Computed values

1. zinc-blende GaAs: r2SCAN magnetic moment per atom 0.00 μB/atom
2. LiCd2InSe4 [Pc]: r2SCAN+rVV10 formation enthalpy -0.88 eV per atom
3. VCrSb4 [P4/nbm]: r2SCAN computed band gap 0.00 eV
4. α-quartz SiO2 [P3221]: PBE mean atomic volume 13.4 Å³ per atom; vs experiment: volume 12.58 Å³/atom (298 K, diffraction)
5. LiTi2Cl6 [P-1]: r2SCAN+U+rVV10 (remark: the magnetic order is undecided) magnetic moment per atom 0.33 μB/atom
6. RbAl(SeO4)2 [P-3m1]: HSE06 computed E_g (direct) 5.24 eV
7. Na2PdO2 [Immm]: r2SCAN+rVV10 computed band gap 1.70 eV
8. ScTi5Te2 [P-4m2]: PBE magnetic moment per atom 0.00 μB/atom
9. Li7ONTe [Ima2]: r2SCAN magnetic moment per atom 0.00 μB/atom
10. Y3Pd2 [C2/m]: r2SCAN formation enthalpy -0.74 eV per atom
11. ordered Na0.2Li0.8F [R-3m]: r2SCAN density 2.77 g/cm^3, E_compound − E_competing phases 28 meV per atom, atomisation energy per atom 4.28 eV per atom
12. Al2W2O9 [I4/m]: r2SCAN mean atomic volume 20.4 Å³ per atom